{"formula": "NiFe2TiO6", "sg": "Imma, no. 74", "xc": "r2SCAN+U", "formation energy per atom [eV/atom]": -2.0}
{"formula": "Cs2HfCl6", "sg": "Fm-3m", "xc": "r2SCAN+rVV10", "ρ [g cm⁻³]": 4.00, "formation energy with respect to competing phases [meV per atom]": -76, "atomisation energy per atom [eV/atom]": 4.20, "experiment": "density 3.9 g/cm³ (single crystal)"}
{"formula": "RbPbI3", "sg": "Pnma", "xc": "r2SCAN+rVV10", "shear modulus [GPa]": 8, "Young's modulus of elasticity [GPa]": 20}
{"formula": "rock-salt KF", "xc": "r2SCAN0", "average volume per atom [Å³/atom]": 19, "experiment": "volume 19.11 Å³/atom (diffraction)"}